## hexagonal perovskite Nb4Ba5O15
PBEsol results
remark: of the electrons alone, at long wavelengths
refractive index: 2.27
birefringence magnitude: 0.138

## ScAlO3 perovskite (space group Pnma)
vdW-DF-cx results
mean atomic volume: 9 Å^3/atom
experiment: volume 9.30 Å³/atom (293 K, diffraction)